When Mg3BAsO3 in P63/mmc is calculated with DFT (PBEsol), the ΔE_f is -1.9 eV atom⁻¹.
When ZrWFe2 in P4/mmm is calculated with DFT (PBEsol), the lowest q = 0 optical phonon frequency ν_opt (minus sign if imaginary) is 105.2 1/cm.
When SnWS2Se2 in Cm is calculated with r²SCAN+SOC (remark: doubtful: it includes the strain energy of another functional's geometry), the ΔE_f is -0.3 eV atom⁻¹.
We ran rigid-ion Morse (force field) on the calcium manganese oxide Ca2MnO3 in P-3m1 and found that its K_0 is 121 GPa.
When the magnesium cadmium zinc telluride MgCdZn2Te4 in P-42m is calculated with r²SCAN+D4, the orientationally averaged effective hole mass (harmonic average) is 0.300 m₀.
When the cadmium mercury zinc selenide CdHgZn6Se8 in P3m1 is calculated with Stillinger-Weber (force field), the K_0 is 62 GPa.
We ran r2SCAN meta-GGA on intermetallic CsRb2Au3 in P4/mmm and found that its ΔE_f is -0.3 eV atom⁻¹.
When PbSn5S6 in C2/m is calculated with PET-MAD-S 1.6 (machine-learned potential), the cell volume per atom is 25 Å^3/atom.
When the yttrium cobalt germanide YCo2Ge2 in I4/mmm (-1.5% biaxial strain in the (001) plane) is calculated with r2SCAN meta-GGA, the density of states within about 0.2 eV of the Fermi energy is 0.420 states/eV per atom, the ΔE vs. the undeformed cell is 5.412 meV atom⁻¹ and the average in-plane normal stress (+ tensile, − compressive) is -3.966 GPa.
When CdSiGeO5 in C2/c is calculated with HSE06 hybrid DFT, the ΔE_f is -1.9 eV atom⁻¹.
When the silver copper indium telluride AgCuIn2Te4 in I-4 is calculated with HSE06 hybrid DFT, the a-axis length is 6.376 Å, the c lattice constant is 12.73 Å, the mass density is 5.849 g/cm³, the ⟨d_NN⟩ is 2.691 Å, the min. Te–1NN distance is 2.621 Å and the maximum first-shell bond length around tellurium is 2.821 Å.
We ran r2SCAN meta-GGA on Heusler HfCo2Sn and found that its cell volume per atom is 15 Å^3/atom. In experiments on HfCo2Sn (Fm-3m), the volume is 15.03 Å³/atom (diffraction).
We ran HSE06 hybrid DFT on intermetallic Mg5CdZn4Sn2 in I4/mmm (+2.4% biaxial strain in the (001) plane, other dimensions held) and found that its density of states within about 0.4 eV of the Fermi energy is 0.318 states/eV per atom.
We ran DFT (PBEsol) on Li2SnGeSe3S in Cm (remark: doubtful) and found that its orientationally averaged effective hole mass (harmonic average) is 0.600 m₀.
We ran HSE06+D3(BJ) on InSbSe3 in Cmc21 and found that its cell volume per atom is 25 Å^3/atom.
We ran PBE0 on the zinc hafnium oxide Zn2HfO4 in Cmmm and found that its calculated minimum direct band gap is 4.777 eV, its arithmetic mean of the Voigt and Reuss shear moduli is 61.69 GPa, its modulus of elasticity (Hill average) is 165.3 GPa, its VRH Poisson's ratio is 0.340, its v_L (polycrystal) is 5.856 km s⁻¹ and its polycrystalline transverse sound velocity is 2.885 km s⁻¹.
When intermetallic Zr2MoAu in Fm-3m is calculated with HSE06 hybrid DFT, the density of states within about 0.2 eV of the Fermi energy is 0.727 states/eV per atom and the Fermi velocity averaged over the Fermi surface is 4.122 10⁵ m/s.
We ran DFT (PBEsol) on the lithium silver bismuth chloride LiAg2BiCl6 in R3 (remark: doubtful) and found that its orientationally averaged effective hole mass (harmonic average) is 1.957 m₀.
We ran DFT (PBEsol) on orthorhombic tungstic oxide in Pbcn and found that its cell volume per atom is 14 Å^3/atom. In experiments on WO3 (P21/c), the volume is 13.24 Å³/atom (diffraction).
We ran BEEF-vdW on the potassium silver fluoride KAgF2 in R-3m and found that its ΔE_f is -2.0 eV atom⁻¹.
When Tl3H2F in I4/mmm (on the lattice of K3H2F) is calculated with SevenNet-0 (machine-learned potential), the lowest q = 0 optical phonon frequency ν_opt (minus sign if imaginary) is -191.9 1/cm.
We ran DFT (PBEsol) on silver monochloride (AgCl) in P42/mnm (remark: doubtful) and found that its mean electronic dielectric constant ε_∞ is 3.996 and its n_∞ (orientational average) is 1.999. Measurements on AgCl (Fm-3m) find an electronic permittivity of 3.97. Measurements on AgCl (face centered cubic, Fm-3m) find a refractive index of 1.98 (at 10000 nm).
When CsCl-type rhodium aluminide (+1% uniaxial strain along [110]) is calculated with HSE06 hybrid DFT (remark: without LO-TO splitting), the highest Γ-point phonon frequency is 291 1/cm.
When the barium strontium yttrium oxide BaSrY4O8 in F-43m is calculated with GAM, the ΔE_f is -2.9 eV atom⁻¹.